Computed values

Within DFT-PBEsol, Sc2Ag3 (I4/mmm) is found to have an electronic density of states near the Fermi level (within about 0.2 eV) of 0.675 states/eV per atom, a G_VRH of 34.64 GPa, an aggregate Young's modulus Y (VRH) of 92.99 GPa, an elastic stiffness c11 of 118.1 GPa, an elastic stiffness c12 of 97.61 GPa and an elastic stiffness c13 of 79.34 GPa.

ordered In0.5Al0.5N (P3m1) (uniaxial strain ε = -1.6% along [1-100]) was studied in DFT-PBEsol (remark: without LO-TO splitting), where its highest phonon wavenumber at q = 0 (without LO–TO splitting) equals 712 cm^-1.

Zr6ZnSn (Pm-3) was studied in DFT-r2SCAN, where its atomic volume equals 22 Å3/atom.

Within DFT-r2SCAN, ZrHfNbN3 (P3m1) is found to have a crystallographic density Dx of 9.774 g/cm3, an average distance from each atom to its closest neighbor of 2.232 Å, a unit cell dimension a of 3.194 Å, a unit-cell parameter c of 7.781 Å and an average distance from the Hf site to its 6 nearest neighbors of 2.236 Å.

ordered Mg0.2Zn0.8S0.6Te0.4 (Imm2) (uniaxial strain ε = -1% along [100]) was studied in DFT-PBEsol (remark: without LO-TO splitting), where its highest phonon wavenumber at q = 0 (without LO–TO splitting) equals 352 cm^-1.

Within DFT (LDA), Zn5S2SeTe2 (R3m) is found to have an atomic volume of 23 Å3/atom.

InAsO4 (Cmcm) was studied in DFT-PBEsol, where its directionally averaged long-wavelength refractive index equals 1.952.

Within WC, La2S2Se (Immm) is found to have an atomic volume of 33 Å3/atom.

Within r²SCAN0, Ti2Ge5C7 (R3m) ((0001) plane strained biaxially by +2.4%) is found to have a calculated band gap of 2.5 eV.

Within DFT-PBEsol, LaSr2Ca3 (P4/mmm) is found to have a crystallographic density Dx of 2.808 g/cm3, an average distance from each atom to its closest neighbor of 3.843 Å, a unit cell dimension a of 3.962 Å, a unit-cell parameter c of 16.36 Å and an average distance from the La site to its 14 nearest neighbors of 4.018 Å.

Ti3CO8 (P1) was studied in DFT-HSE06, where its E_form equals -2.6 eV per atom.

Within TM, rock-salt AlP is found to have an atomic volume of 16 Å3/atom.

WMoO4 (Cmmm) was studied in DFT-PBEsol, where its electronic density of states near the Fermi level (within about 0.2 eV) equals 0.293 states/eV per atom, its G_VRH equals 150.6 GPa, its aggregate Young's modulus Y (VRH) equals 386.9 GPa, its Drude plasma energy ħω_p averaged over directions equals 4.186 eV, its direction-averaged ρλ equals 15.37 10⁻¹⁶ Ω m² and its Voigt-Reuss-Hill Poisson ratio ν_VRH equals 0.284.

V2B3 (Cmcm) ((001) plane strained biaxially by -1%) was studied in DFT-HSE06, where its atomic volume equals 8 Å3/atom. Experiment gives unstrained V2B3 (Cmcm) a volume of 8.41 Å³/atom (diffraction).

Zr3BC3 (P4/mmm) was studied in MS-B86bl, where its E_form equals -0.8 eV per atom.

Within PET-OMAD-S (machine-learned potential), CaF2 (Fm-3m) (relaxed from Immm) is found to have an atomic volume of 13 Å3/atom. Measurements on CaF2 (Fm-3m) find a volume of 13.59 Å³/atom (298 K, diffraction).

Within DFT-PBEsol, CsTiO6Cl (P312) is found to have an atomic volume of 15 Å3/atom.

Mn2CoSn (F-43m) was studied in DFT-r2SCAN (remark: without LO-TO splitting), where its highest phonon wavenumber at q = 0 (without LO–TO splitting) equals 245 cm^-1.

RhPt (I4_1/amd) was studied in DFT-PBEsol, where its electronic density of states near the Fermi level (within about 0.2 eV) equals 1.700 states/eV per atom and its average vF equals 3.775 10⁵ m/s.

LiNa2AgI4 (I-42m) was studied in MS-B86bl, where its harmonic mean of the directional hole effective masses equals 2.643 m_0.

Hf2TaNbGe2 (Immm) was studied in r²SCAN+D3(BJ)-ATM+SOC, where its atomic volume equals 18 Å3/atom.

BaNiZnH6 (P-6m2) was studied in DFT-HSE06, where its compression modulus equals 56 GPa.

Within DFT (LDA), AuInS4 (C2/m) is found to have an electronic density of states near the Fermi level (within about 0.2 eV) of 0.297 states/eV per atom.

Within MACE-MPA-0 (machine-learned potential), Ca2CuZn3 (R-3m) is found to have an E_form of -0.2 eV per atom.